Calculated properties

Crystal & Symmetry & Case & Functional & Result & measured \\
\hline
NaPbZrNbO$_{6}$ & F-43m & - & DFT-LDA & average electron effective mass 0.51 m_0 & - \\
ordered Na$_{0.5}$Li$_{0.5}$NbO$_{3}$ & R3 & +1% (10-10) biaxial strain & PET-OMAD-S (machine-learned potential) & E(ε) − E(0) 1.412 meV atom⁻¹; mean in-plane stress σ$_{∥}$ (positive = tensile) 1.960 GPa & - \\
Hf3Al3C5 & P63/mmc & - & GGA-PBEsol & formation energy -0.62 eV per atom & - \\
ordered CdS$_{0.25}$Se$_{0.25}$Te$_{0.5}$ & P3m1 & - & GGA-PBE & volume per atom 32.0 Å³ per atom & - \\
cobalt platinum nickel silicide Co$_{2}$Pt$_{5}$NiSi$_{8}$ & Cm & under uniaxial strain of +1% in the [100] direction & GGA-PBEsol & volume per atom 13.6 Å³ per atom & - \\
cristobalite-type boron phosphate & - & - & GGA-PBEsol & minimum optical phonon frequency ω$_{min}$ at the Γ point (imaginary modes negative) 222.9 cm-1; average high-frequency dielectric constant 2.634; directionally averaged long-wavelength refractive index 1.623; birefringence (n$_{e}$ − n$_{o}$) 0.007 & electronic permittivity = 2.7 (tetragonal I-4, single crystal, in the basal plane, 300 K, FTIR reflectivity), refractive index = 1.597 (high-cristobalite type, at 589 nm, mean index), size of the birefringence = 0.0056 (at 589 nm) \\
intermetallic Co$_{3}$NiCu$_{2}$ & Cm & under uniaxial strain of -1% in the [010] direction & GGA-PBE & volume per atom 11.2 Å³ per atom & - \\
KCrF3 & Pm-3m & at 8 GPa & GGA-PBEsol & volume per atom 12.9 Å³ per atom & KCrF3 (I4/mcm) at ambient pressure: volume = 14.69 Å³/atom (diffraction) \\
chromium molybdenum nitride Cr$_{4}$MoN$_{5}$ & R-3m & - & MACE-MPA-0 (machine-learned potential) & Hill-averaged shear modulus G$_{H}$ 50.71 GPa; Hill-averaged Young's modulus 137.9 GPa; second-order elastic constant C$_{11}$ 240.9 GPa; second-order elastic constant C$_{12}$ 123.8 GPa; second-order elastic constant C$_{13}$ 136.0 GPa; second-order elastic constant C$_{33}$ 205.5 GPa & - \\
strontium lead titanium oxide SrPbTi$_{2}$O$_{6}$ & P4/mmm & - & GGA-PBE & volume per atom 12.3 Å³ per atom & - \\
stannite CuZn$_{2}$GaS$_{4}$ & - & under uniaxial strain of +0.75% in the [001] direction & GGA-PBEsol & static k value 9.9 & - \\
Rb$_{2}$SnCl$_{6}$ (rubidium hexachlorostannate) & Fm-3m & using the K$_{2}$SnCl$_{6}$ cell parameters & DFT-LDA & nearest-neighbor distance averaged over all atoms 2.634 Å; average distance from the Rb site to its 12 nearest neighbors 3.402 Å & - \\